Compound	Symmetry	Case	Method	Remark	Result	expt.
Sc₃Co₂Zn	P4/mmm	(110) face, 8.7-Å-thick slab	mBEEF	doubtful: it includes the strain energy of another functional's geometry	surface energy 1.60 J/m^2	-
Y₄FeGa₁₂	Im3̄m	neutral Y self-interstitial (Yᵢ), 34-site supercell	r2SCAN+rVV10	-	electronic density of states near the Fermi level (within about 0.4 eV) 0.349 states/eV per atom; spin polarization ratio near the Fermi energy -16.11 %; largest on-site spin moment 2.003 μB	-
arsenopyrite-type RhP₂	-	(100) face, 15.8-Å-thick slab	optB88-vdW	-	calculated smallest direct gap 0.331 eV	-
Sc3AlO6	R-3	Br substituting for O (site 2 of 2), 1 in 24	optB88-vdW	-	total spin moment per cell 0.999 μB; largest on-site spin moment 0.276 μB	-
Heusler ScPd2In	Fm-3m	(110) surface, 9.2 Å film	DFT-r2SCAN	-	surface energy 1.23 J/m^2	-
Sc₂Te₃	P1̄	As-on-Te substitution (AsTe) (4-fold site), on 1 of 18 sublattice sites	vdW-DF3-opt1	doubtful: it includes the strain energy of another functional's geometry	substitutional energy 0.99 eV	-
Cu₂GeSe₃	Cmc2₁	-	SevenNet-0 (machine-learned potential)	-	atomic volume 22.3 A^3/atom	Cu2GeSe3 (Cc): volume 21.48 Å³/atom (293 K, diffraction)
wurtzite-derived orthorhombic ZnSnN₂	Pna2₁	(100) face, 8.8-Å-thick slab	TASK	-	electron affinity (EA) 4.44 eV	-
La4H8Br3Cl	Pm	-	BEEF-vdW	-	enthalpy of formation -1.19 eV atom⁻¹	-
Mg₅Zn₄Al₄	P1̄	neutral antisite Al on the Zn sublattice (AlZn), 26-atom supercell, referenced to the pure elements	SOGGA	doubtful: it includes the strain energy of another functional's geometry	formation energy 0.38 eV	-
Fe5Ir4	I4/mmm	-	r2SCAN+rVV10	not the ground state	atomic volume 13.1 A^3/atom	-
Ca3La3Sn4	Amm2	-	r2SCAN+D3(BJ)+SOC	-	electronic density of states near the Fermi level (within about 0.4 eV) 0.547 states/eV per atom	-